Calculated properties

We ran r2SCAN+U on a statistically disordered mixed crystal of Ni0.875Cu0.125WO4 in P2/c, #13 and found that its volume is 10.7 Å³ per atom.

We ran r2SCAN+rVV10 on a random alloy of Hf0.9Ti0.1S3 in P21/m and found that its volume is 20.3 Å³ per atom.

When MgPd2 in Pnma is calculated with DFT-r2SCAN, the volume is 15.3 Å³ per atom.

We ran DFT-r2SCAN on BiNb3O9 in P21/m and found that its volume is 12.9 Å³ per atom.

We ran DFT-r2SCAN on a statistically disordered mixed crystal of B0.923In0.077P in F-43m, #216 and found that its volume is 12.5 Å³ per atom.

Measurements on AlVTe2O8 (P21/c) find a volume of 13.05 Å³/atom (298 K, diffraction). We ran r2SCAN+rVV10 on monoclinic AlVTe2O8 in P21/c, #14 and found that its volume is 12.7 Å³ per atom.

When a statistically disordered mixed crystal of Cu2ZnSi0.375Sn0.625S4 in Pmn21, #31 is calculated with DFT-r2SCAN, the volume is 19.1 Å³ per atom.

When a statistically disordered mixed crystal of Pd(S0.75Se0.25)2 in Pbca, #61 is calculated with r2SCAN+rVV10, the volume is 19.9 Å³ per atom.

We ran DFT-r2SCAN on monoclinic SnRuTe in P21/c, #14 and found that its volume is 21.9 Å³ per atom.

We ran r2SCAN+rVV10 on orthorhombic TaNi2TeSe in Pnma, #62 and found that its volume is 18.5 Å³ per atom.

When rhombohedral MnGa in R-3m, #166 is calculated with DFT-r2SCAN, the volume is 14.6 Å³ per atom.

We ran DFT-r2SCAN on a random alloy of Zr0.625Ti0.375O2 in P21/c and found that its volume is 11.1 Å³ per atom.